CsSrBiO3 in P-3m1 by r²SCAN → theoretical smallest valence-to-conduction band separation at the same k-point 3.68 eV
Ge2SiO6 in P312 by HSE06 → theoretical smallest valence-to-conduction band separation at the same k-point 4.12 eV
Hf3GeO8 in P2 by r²SCAN → theoretical smallest valence-to-conduction band separation at the same k-point 4.51 eV
RbGeCl3 in P213 by HSE06 → theoretical smallest valence-to-conduction band separation at the same k-point 4.69 eV; vs lab value: RbGeCl3 (P21/m): optical gap 3.9 eV (powder, UV-visible absorption edge)
Na3PO4 in I-42m by HSE06 → theoretical smallest valence-to-conduction band separation at the same k-point 5.96 eV
Na5AlS4 in P-42m by HSE06 → theoretical smallest valence-to-conduction band separation at the same k-point 3.90 eV, calculated density 1.76 g/cm^3, formation energy with respect to competing phases 83 meV per atom
GaAlCl6 in P312 by HSE06 → theoretical smallest valence-to-conduction band separation at the same k-point 5.27 eV
CsTaB2O6 in Cm by PBE0 → theoretical smallest valence-to-conduction band separation at the same k-point 6.23 eV, theoretical SOC-corrected band gap 5.76 eV, calculated density 4.88 g/cm^3
SrCdSbH in P3m1 by r²SCAN → theoretical smallest valence-to-conduction band separation at the same k-point 1.66 eV
Rb3NbTe4 in Pnma by HSE06 → theoretical smallest valence-to-conduction band separation at the same k-point 1.89 eV
RbWSbO6 in Ima2 by HSE06 → theoretical smallest valence-to-conduction band separation at the same k-point 4.64 eV
RbSO2F in P21/m by HSE06 → theoretical smallest valence-to-conduction band separation at the same k-point 5.80 eV
CsScO2 in P63/mmc by HSE06 → theoretical smallest valence-to-conduction band separation at the same k-point 4.42 eV
Tl2GeI4 in P21212 by r2SCAN+rVV10 → theoretical smallest valence-to-conduction band separation at the same k-point 2.52 eV
Cs2GeF6 in Fm-3m by HSE06 → theoretical smallest valence-to-conduction band separation at the same k-point 8.75 eV
LuPO4 in I41/a by HSE06 → theoretical smallest valence-to-conduction band separation at the same k-point 7.91 eV; vs lab value: LuPO4 (I41/amd): band gap 8.27 eV (approximate value)
Cd2P3Cl in C2/c by HSE06 → theoretical smallest valence-to-conduction band separation at the same k-point 2.37 eV, calculated density 4.27 g/cm^3, formation energy with respect to competing phases 9 meV per atom
Rb2PtCl6 in Fm-3m by HSE06 → theoretical smallest valence-to-conduction band separation at the same k-point 3.16 eV
In(NH3)2F3 in C2/m by HSE06+D3 → theoretical smallest valence-to-conduction band separation at the same k-point 6.65 eV, calculated density 3.00 g/cm^3, formation energy with respect to competing phases -10 meV per atom
NaLaCd2O4 in C2/c by HSE06 → theoretical smallest valence-to-conduction band separation at the same k-point 3.16 eV
delafossite CuInO2 in R-3m by HSE06 → theoretical smallest valence-to-conduction band separation at the same k-point 2.64 eV
PbMoO4 in P4/nbm by HSE06 → theoretical smallest valence-to-conduction band separation at the same k-point 3.03 eV
BeAlB in F-43m by HSE06 → theoretical smallest valence-to-conduction band separation at the same k-point 2.94 eV
Hg2PO3F in Cm by HSE06 → theoretical smallest valence-to-conduction band separation at the same k-point 3.74 eV
K2Sn2O3 in I213 by HSE06 → theoretical smallest valence-to-conduction band separation at the same k-point 1.89 eV
Cu2ZrCl6 in Cm by HSE06 → theoretical smallest valence-to-conduction band separation at the same k-point 3.47 eV
SrIn2P2 in P63/mmc by HSE06 → theoretical smallest valence-to-conduction band separation at the same k-point 1.02 eV
Zn(IO3)(NO3) in P3 by HSE06 → theoretical smallest valence-to-conduction band separation at the same k-point 4.65 eV
MgSnO3 in R3c by HSE06 → theoretical smallest valence-to-conduction band separation at the same k-point 4.32 eV
NaLiCdO2 in P3m1 by r²SCAN → theoretical smallest valence-to-conduction band separation at the same k-point 1.49 eV
K2(NO3)(N3) in Amm2 by HSE06 → theoretical smallest valence-to-conduction band separation at the same k-point 3.48 eV
Zn2Ge2As3P in Fmm2 by HSE06 → theoretical smallest valence-to-conduction band separation at the same k-point 0.43 eV